Calculated properties

Within DFT (PBE), Heusler TaRu2Al (Fm-3m) is found to have a volume of 15 Å³ per atom.
CSi3 (P-4m2) was studied in PET-OMat-S (machine-learned potential), where its elastic constant C44 equals 105.6 GPa, its Poisson's ratio (Hill average) equals 0.246, its Vickers hardness (empirical estimate) equals 11.43 GPa, its longitudinal speed of sound in a polycrystal equals 9.151 km/s, its transverse speed of sound in a polycrystal equals 5.310 km/s and its elastic Debye temperature equals 713.1 K.
Within DFT (r2SCAN), rock-salt RbCl (Fm-3m) (at 1 GPa) is found to have a lattice constant a of 6.498 Å, a density of 2.927 g/cm³, a mean distance to the nearest neighbour of 3.249 Å, a shortest distance from Cl to its first shell of neighbours of 3.249 Å, a longest distance from Cl to its first shell of neighbours of 3.249 Å and a change in volume of -5.039 %. Measurements on RbCl (Fm-3m) at ambient pressure find a = 6.54 Å. Measurements on RbCl (halite type, Fm-3m) at ambient pressure find a density of 2.8 g/cm³.
Within DFT (PBE), Sn2Ge2SSe3 (R-3m) (biaxially strained by +1.6% in the (0001) plane) is found to have a volume of 25 Å³ per atom.
orthorhombic magnesium silicon nitride (Pna2_1) ((010)-plane biaxial strain: +2%, cell clamped out of plane) was studied in PBE+D3, where its hole mass (harmonic mean over directions) equals 1.429 m_e.
LiHNb2O6 (R3) (at 3 GPa) was studied in PBE0@PBE, where its calculated band gap equals 5.6 eV.
Within MACE-MPA-0 (machine-learned potential), TiCrSiN (R3m) is found to have a lowest optical phonon at the zone centre (negative if imaginary) of 131.1 cm⁻¹.
Within DFT-LDA, ZrVSe4 (P-6m2) is found to have a calculated band gap of 0.0 eV.
NiPdGeSi (Pmn2_1) was studied in DFT (PBEsol), where its density of states within about 0.2 eV of the Fermi level equals 0.259 states/eV per atom.
sodium potassium niobate (R3m) ([0001]–[1-100] shear strain: +3.6%) was studied in DFT (PBEsol), where its energy relative to the unstrained cell equals 1.679 meV/atom and its shear stress equals 1.402 GPa.
TaSiC2 (P3m1) was studied in DFT (PBEsol), where its formation energy equals 0.0 eV per atom.
Within DFT-LDA, SnSi5C6 (P3m1) is found to have a calculated smallest direct gap of 2.402 eV.
Nb2O5 (Pmm2) was studied in MACE-MPA-0 (machine-learned potential), where its volume equals 13 Å³ per atom. In experiments on Nb2O5 (C2/c), the volume is 11.91 Å³/atom (diffraction).
Within rVV10, ordered Ge0.5Sn0.5N (R-3m) is found to have a lowest optical phonon at the zone centre (negative if imaginary) of -148.2 cm⁻¹.
Within DFT-LDA, disilicon dinitride oxide (Cmc2_1) is found to have a static dielectric constant of 6. As measured, it has a static permittivity of 6.1 (orthorhombic, ceramic, sintered with Li2O additive).
Within DFT (PBEsol), PbHgRu4 (P-6m2) is found to have a formation energy of 0.7 eV per atom.